Simulation summary

formula; symmetry; system; method; remark; result; expt.
Cd₆S₂SeTe₃; Cm, #8; -1% (001) biaxial strain; GGA-PBEsol; doubtful: the gap is so narrow that the bands may be inverted; harmonic mean of the directional hole effective masses 0.117 mₑ; -
Rb₃VTe₄; I4̄3m, #217; -; HSE; -; computed band gap E_g 1.5 eV; -
TiVMn₂S₈; P1̄, #2; -; MACE-MPA-0 (machine-learned potential); doubtful: it includes the strain energy of another functional's geometry; ΔE relative to the P1̄ ordered structure (67% unlike pairs) -0.135 meV/atom; -
C2Cl3N; P21/c; at 1.5 GPa; LDA; doubtful; harmonic mean of the directional hole effective masses 2.843 mₑ; -
SnGe₅Se₁₂; C2, #5; -1% strain applied along the [100] axis; MACE-MPA-0+D3(BJ) (machine-learned potential); -; "E(ε) − E(0) 0.308 meV/atom; uniaxial stress σ (positive in tension) -0.343 GPa"; -
In₂B₂Al₃Sb₇; R3m, #160; -; TM; -; average volume per atom 27 Å³/atom; -
Hf3NbO8; P-4m2; -0.75% biaxial strain in the (001) plane; r²SCAN; doubtful: the average over energy may be far from the value at the Fermi level itself, and can even change the other way; DOS within ~0.4 eV of E_F 0.299 states/eV per atom; -
NaSr₂Fe₂N₃; C2/c, #15; -4.5% strain applied along the [100] axis; mTASK; -; maximum atom-resolved spin moment 2.972 μ_B; -
Pb₃SSeTe; Imm2, #44; -; BLYP; doubtful; average electron effective mass 0.17 mₑ; -
Pt₃Ni₄Ge₄; P3m1, #156; +1.6% strain applied along the [0001] axis; SOGGA; -; DOS within ~0.4 eV of E_F 0.443 states/eV per atom; -
Hf₄Ru₅Zn; P4/mmm, #123; -; optB88-vdW; -; average volume per atom 16 Å³/atom; -
NbFeNi; Pma2, #28; -; SOGGA; -; net magnetic moment μ 0.2 Bohr magnetons per atom; -
C₁₀H₄F₃NO₂S; P2₁/c, #14; under 6 GPa; LAK; -; computed band gap E_g 2.9 eV; -
hcp magnesium; P6₃/mmc, #194; +3% (0001) biaxial strain; r²SCAN; doubtful: the k-mesh, or the interpolation on it, may be too coarse; "cell length c 5.100 Å; calculated density 1.713 g/cm3; mean nearest-neighbor separation 3.172 Å; shortest Mg–neighbor distance in the first coordination shell 3.172 Å; strain along the (0001) plane normal -0.936 %"; "unstrained Mg (HCP, P63/mmc): density 1.74 g/cm³ (298 K); unstrained Mg (hcp, P63/mmc): a = 3.202, c = 5.208 Å (powder, 300 K, energy-dispersive synchrotron XRD)"
RbMg₄PAs₂; P4/mmm, #123; -; GGA-PBEsol; without LO-TO splitting; highest optical phonon frequency at Γ 319 1/cm; -
cubic magnesium germanide; -; -1% (111) biaxial strain; optB88-vdW; -; "E(ε) − E(0) 1.773 meV/atom; mean in-plane normal stress in the tension-positive convention -1.293 GPa"; -
Cs₅AuO₂Te; P4/mmm, #123; +0.75% strain applied along the [001] axis; SCAN+rVV10; -; average electron effective mass 1.01 mₑ; -
HgPb4Se4Te; I4mm; -; HLE17; doubtful: the gap is so narrow that the bands may be crossed or inverted; computed direct band gap 1.038 eV; -
CoNi4; R-3m; -; EAM (force field); -; "C11 229.6 GPa; C12 177.5 GPa; C13 95.15 GPa; C33 345.8 GPa; C44 24.18 GPa"; -
LiTi₃O₆; Cm, #8; -; r²SCAN; -; "DOS within ~0.2 eV of E_F 0.341 states/eV per atom; near-E_F spin polarization 94.66 %; maximum atom-resolved spin moment 0.397 μ_B"; -
TeO2; P-421m; -; HSE06+D3(BJ); -; computed direct band gap 4.967 eV; TeO2 (alpha-TeO2 (paratellurite), P41212): smallest direct gap 3.79 eV (powder, diffuse reflectance spectroscopy)
C14H12CoN2O10; P-1; at 4 GPa; HSE; -; computed band gap E_g 2.5 eV; -
C₁₀H₆Br₂AgI₄N₂; P1̄, #2; under 2 GPa; r2SCAN+D3(BJ); -; "cell parameter a 6.531 Å; b lattice parameter 8.458 Å; cell length c 8.223 Å; calculated density 3.817 g/cm3; mean nearest-neighbor separation 1.472 Å; shortest Br–neighbor distance in the first coordination shell 2.631 Å"; -
Cr3NiP4; Cm; -; r²SCAN; doubtful: it includes the strain energy of another functional's geometry; energy difference ΔE with respect to the Pm ordered configuration 34.94 meV/atom; -